LDA run on Zr2GeSiO8 in I-4, tetragonal, zirconium-site yttrium (site 1 of 2), 1 of 4 replaced (remark: doubtful) finished: total spin moment m_s of the cell = 0.001 μ_B, maximum atom-resolved spin moment = 0.000 μ_B
PET-OMAD-S (machine-learned potential) run on YLuO3 in P-3m1, (11-20) surface, 3.6 Å film finished: γ_surf = 1.11 J/m^2
HSE06@PBE run on SnPtS2Se2 in P2/m, sheet, 1 layer finished: EA = 4.55 eV
PBEsol run on scheelite-type RbTcO4 (001) surface in I4_1/a, tetragonal, t_film = 13.1 Å finished: EA = 3.93 eV
r2SCAN run on GaAlNP in P3m1, trigonal, neutral gallium vacancy (next to 1 N and 3 P), -1% biaxial strain in the (0001) plane of the ordered structure, 32-atom supercell (remark: doubtful: the moment doesn't fit the electron count, so bands are partly filled on this k-mesh) finished: total spin moment m_s of the cell = 0.551 μ_B, maximum atom-resolved spin moment = 0.064 μ_B
PBEsol run on MnS in Fm-3m, (001) surface, 14.9 Å film (remark: not the ground state) finished: mean NN distance = 2.445 Å, separation of the film's two opposite outermost atomic planes = 12.60 Å, minimum nearest-neighbour distance = 2.416 Å
PBE run on Ta3TiGe2Si6 in C2, monoclinic finished: average bond length from Ti to its 10 closest atoms = 2.724 Å, average bond length from Ta to its 10 closest atoms = 2.745 Å
HSE06 run on B2 CsI (110) surface, t_film = 9.9 Å finished: EA = 1.40 eV; vs measured: CsI (Pm-3m): electron affinity 0.1 eV
PET-OMat-S (machine-learned potential) run on H4NF in P63mc, S substituting for N, 1 in 6 finished: ΔE_sub = 3.34 eV
PBE run on SiP, neutral P vacancy (site 1 of 3) in a sheet, 36-atom cell, Si-rich (remark: doubtful) finished: defect formation enthalpy ΔH_f = 2.47 eV
PBE run on KCl (001) surface, t_film = 9.4 Å finished: EA = 1.22 eV; vs measured: KCl (Fm-3m): electron affinity 0.6 eV (published photoelectric threshold minus luminescence-excitation gap)
MACE-MPA-0+D3(BJ) (machine-learned potential) run on CdHfCl6 in R3, rhombohedral, two-dimensional crystal, 1-layer-thick film finished: cleaving energy = 0.18 J/m^2
PBEsol run on Ru4CoNiAl6 in Cmmm, neutral Al vacancy (8-fold site), 36-atom cell (remark: doubtful) finished: average DOS within approximately ±0.4 eV of the Fermi level = 0.644 states/eV per atom, spin polarisation in the vicinity of the Fermi level = -17.61 %
LDA run on WAl5 (10-10) surface in P6_322, hexagonal, t_film = 12.6 Å finished: average DOS within approximately ±0.2 eV of the Fermi level = 0.346 states/eV per atom
GW (G0W0@PBE) run on In3GaP4 in P-43m, cubic finished: computed bandgap energy = 1.38 eV; vs measured: In0.75Ga0.25P (P63mc): band gap 1.6 eV (nanostructure, 10 K, photoluminescence assigned to band-to-band emission)
PBEsol run on Li2CaGeO4 (100) surface in I-42m, tetragonal, t_film = 7.7 Å finished: mean NN distance = 1.869 Å, separation of the film's two opposite outermost atomic planes = 7.090 Å, minimum nearest-neighbour distance = 1.747 Å
PET-OMAD-S (machine-learned potential) run on Ru2GeSi in P2_1, monoclinic finished: Hill shear modulus = 84.59 GPa, VRH Young's modulus = 220.2 GPa
SCAN run on Nb3CN2 in P6_322, hexagonal (remark: doubtful: it includes the strain energy of another functional's geometry) finished: formation enthalpy = -1.09 eV/atom
LDA run on CuAl3 in C2/m, neutral Al-on-Cu antisite, 48-atom cell finished: average DOS within approximately ±0.4 eV of the Fermi level = 0.324 states/eV per atom
HSE06@PBE run on Na2Zn2S3 (010) surface in P2_1/c, monoclinic, t_film = 3.5 Å finished: EA = 1.92 eV
HSE06@PBE run on SiGe (11-20) surface in R-3m, rhombohedral, slab thickness 5.9 Å, H-passivated finished: valence band maximum below the vacuum level = 5.09 eV
PET-OMat-S (machine-learned potential) run on Cd2SeTe in P3m1, trigonal, neutral selenium vacancy, 36-atom simulation cell, with respect to the elemental phases finished: defect formation enthalpy ΔH_f = 2.48 eV
PBE+D3(BJ) run on ScSbSeTe2 in R3m, sheet, 1 layer finished: directional harmonic mean hole mass ⟨1/m_h*⟩⁻¹ = 0.318 mₑ
PBE run on VWN2 in P-6m2, (11-20) surface, 4.2 Å film finished: work function φ = 4.15 eV